Computed values

## trigonal CdPbSeTe (No. 156)
PET-MAD-S 1.6 (machine-learned potential) results
V/N: 37.7 Å3/atom

## trigonal AlGaIn2Sb4 (No. 156), +2.4% isotropic strain within the (0001) plane
PET-MAD-S 1.6 (machine-learned potential) results
remark: without LO-TO splitting
highest optical phonon frequency at Γ: 310 1/cm

## Zr4InAlC2 (P-6m2)
PET-OMat-S (machine-learned potential) results
V/N: 18.0 Å3/atom

## monoclinic B2HfTi (No. 11), -0.5% isotropic strain within the (001) plane
PET-OMat-S (machine-learned potential) results
V/N: 11.8 Å3/atom

## cubic GdPt3 (No. 221)
LDA results
density of states within about 0.2 eV of the Fermi energy: 0.661 states/eV per atom
average vF: 4.160 10⁵ m/s
spin polarisation in the vicinity of the Fermi level: -2.59 %
maximum site-projected spin moment: 6.986 Bohr magnetons

## tetragonal HfO4Sn (No. 115)
PBE results
formation enthalpy: -2.50 eV per atom

## orthorhombic AlGaN2 (No. 31)
PBEsol results
V/N: 10.9 Å3/atom

## cubic AlAu (No. 221)
r2SCAN+D3(BJ) results
formation enthalpy: -0.25 eV per atom
expt.: AlAu (β): formation enthalpy -77.4 kJ/mol

## tetragonal GeSi7 (No. 115)
LDA results
V/N: 20.0 Å3/atom

## hexagonal C2FMg2Mo (No. 187)
PBEsol results
formation enthalpy: -0.64 eV per atom

## MgGeSe2, sheet
PBEsol results
remark: doubtful
ionization potential (IP): 6.63 eV

## Zr3Au (Pm-3n), on the lattice of Ta3Au
PBEsol results
density of states within about 0.2 eV of the Fermi energy: 0.911 states/eV per atom

## TaIrNi (Pnma)
PBEsol results
remark: without LO-TO splitting
highest optical phonon frequency at Γ: 322 1/cm

## trigonal As2EuZn2 (No. 164)
MACE-MPA-0 (machine-learned potential) results
formation enthalpy: -0.70 eV per atom

## orthorhombic Co3FeMn2Ni6 (No. 25)
MACE-MPA-0 (machine-learned potential) results
V/N: 11.3 Å3/atom

## cubic bismuth ferrite (No. 221)
revPBE results
remark: doubtful: it includes the strain energy of another functional's geometry
total energy with respect to the C2/m structure: 79.36 meV atom⁻¹

## tetragonal BrClF2Pb2 (No. 99), uniaxial strain ε = -3% along [100]
HSE06 results
computed E_gap: 4.05 eV

## orthorhombic BiNbO6Sr2 (No. 38)
PBEsol results
effective mass of electrons: 1.68 m0

## Li4AgCuAs2 (R3m)
PET-OMat-S (machine-learned potential) results
elastic stiffness constant C44: 22.08 GPa

## Hg2ZnSe3 (C2)
SevenNet-0+D3(BJ) (machine-learned potential) results
remark: without LO-TO splitting
highest optical phonon frequency at Γ: 219 1/cm

## tetragonal CNTa2 (No. 129), +3% isotropic strain within the (100) plane
SCAN results
computed E_gap: 0.00 eV

## monoclinic Cu2MgO4Ti (No. 12), +3% isotropic strain within the (100) plane
PBE results
remark: doubtful
hole effective mass (harmonic mean over directions): 3.490 m0

## rhombohedral SSeZn2 (No. 160)
PBE+D3(BJ) results
GH: 29.81 GPa
isotropic Young's modulus in the Voigt–Reuss–Hill (VRH) scheme: 78.19 GPa
elastic stiffness constant C11: 116.7 GPa
elastic stiffness constant C12: 48.73 GPa
elastic stiffness constant C13: 41.39 GPa

## monoclinic AlGa5P6 (No. 8), biaxially strained by +2% in the (001) plane, cell otherwise fixed
GLLB-SC results
effective mass of electrons: 0.19 m0

## monoclinic aluminum chloride (No. 12), -1% isotropic strain within the (001) plane
PBEsol+D3 results
V/N: 21.0 Å3/atom
expt.: unstrained AlCl3 (C2/m): volume 22.09 Å³/atom (diffraction)

## trigonal Si11Sn (No. 156)
SevenNet-l3i5 (machine-learned potential) results
formation enthalpy: 0.07 eV per atom

## tetragonal CoKO2 (No. 122)
PBE results
unit-cell edge length a: 5.761 Å
length of lattice vector c: 7.294 Å
volumetric mass density: 3.567 g cm⁻³
average nearest-neighbour interatomic distance: 2.073 Å
expt.: CoKO2 (tetragonal, P4/nmm): density 3.65 g/cm³ (powder, directly measured, not X-ray density)

## trigonal Pb9Si4Sn3 (No. 156)
PBEsol results
formation enthalpy: 0.38 eV per atom

## tetragonal AuInO2 (No. 99)
PBE+D3(BJ) results
V/N: 14.1 Å3/atom

## WMoSe2Te2 (P-6m2), +2% uniaxial strain along [11-20]
LDA results
strain-induced change in total energy: 3.821 meV atom⁻¹
uniaxial tensile stress (negative in compression): 2.949 GPa

## tetragonal CuSi4Ti2Zn (No. 115), +3.6% isotropic strain within the (110) plane
PBEsol results
V/N: 14.4 Å3/atom

## cubic Al2Cr7Hg4Zn2 (No. 227)
PBE results
magnetic moment per atom: 0.00 Bohr magnetons per atom